First-principles data

| Formula | Symmetry | Case | Theory | Result | experiment |
|---|---|---|---|---|---|
| ZnO | F-43m | +2% biaxial strain in the (001) plane | WC | electron effective mass m* 0.11 m0 | unstrained ZnO (wurtzite, P63mc): electron mass 0.28 m_e (isotropic) |
| InP | - | (110) plane strained biaxially by -2% | Vashishta (force field) | volume per atom 25 A^3/atom | unstrained InP (F-43m): volume 25.03 Å³/atom (diffraction) |